orthorhombic Ca2SnSe3 (#71) was studied in DFT-PBEsol (remark: doubtful), where its static dielectric constant equals 38.9.

Within AM05, orthorhombic Ru2C (#58) is found to have an average volume per atom of 11.1 Å^3/atom.

K2CaSnGeS4 (Cm) was studied in DFT-PBEsol (remark: doubtful: the cell and its end members may not have kept one structure), where its ΔE_mix vs. C2/m K2CaSn2S4 and C2/m K2CaGe2S4 equals 1.433 meV per atom.

AlLa3Y2 (P4/mmm) was studied in DFT-PBEsol, where its average volume per atom equals 30.9 Å^3/atom.

Within r²SCAN+rVV10, trigonal Hf3SSe5 (#156) is found to have a conduction-band effective mass of 0.50 m_0.

tetragonal TiCo2Pt (#123) (ε_biax = -2.25% in the (001) plane) was studied in SevenNet-l3i5 (machine-learned potential), where its elastic strain energy equals 11.75 meV per atom and its mean in-plane stress σ_∥ (positive = tensile) equals -6.878 GPa.

ScGaAl2N4 (Cm) was studied in DFT-PBEsol (remark: without LO-TO splitting), where its top zone-centre optical mode equals 706 cm⁻¹.

trigonal MgYNi2Ga2 (#164) was studied in DFT-r2SCAN, where its average volume per atom equals 16.6 Å^3/atom.

Within rSCAN, wurtzite CdS (P63mc) is found to have an average volume per atom of 25.4 Å^3/atom. Experimentally, it has a volume of 25.12 Å³/atom (diffraction).

Within MS-B86bl, tetragonal TiSiO4 (titanium orthosilicate) (#82) (ε_biax = +3% in the (001) plane) is found to have an average volume per atom of 21.1 Å^3/atom.

alpha-silver gallate ([1-100]–[11-20] shear strain: +4.5%) was studied in evGW@r²SCAN, where its calculated minimum direct band gap equals 3.729 eV. In the lab, unstrained AgGaO2 (Pna21) shows a band gap of 2.19 eV (powder).

3R-silver indium oxide (+1% strain applied along the [11-20] axis) was studied in SOGGA, where its elastic strain energy equals 0.497 meV per atom and its uniaxial stress (tension positive) equals 1.253 GPa.

tetragonal SrRhGa (#129) was studied in optB86b-vdW, where its ΔE_f equals -0.64 eV atom⁻¹.

Within PET-OMAD-S+D3(BJ) (machine-learned potential), monoclinic ordered K0.5Na0.5CuTe0.25Se0.75 (#8) is found to have a B_0 of 45 GPa.

stannite Cu2CdSiTe4 (#121) (-3% strain along [100], no Poisson relaxation) was studied in sX-LDA, where its calculated minimum direct band gap equals 1.341 eV.

trigonal B6P2AsSb3 (#156) (ε_biax = -1.6% in the (10-10) plane) was studied in DFT-r2SCAN, where its lattice constant c equals 17.05 Å, its density ρ equals 5.315 g/cm^3, its nearest-neighbor distance averaged over all atoms equals 2.059 Å, its smallest first-neighbour distance of boron equals 1.933 Å, its longest B bond length in the first coordination shell equals 2.263 Å and its lattice strain Δd/d_0 of the (10-10) planes equals 0.470 %.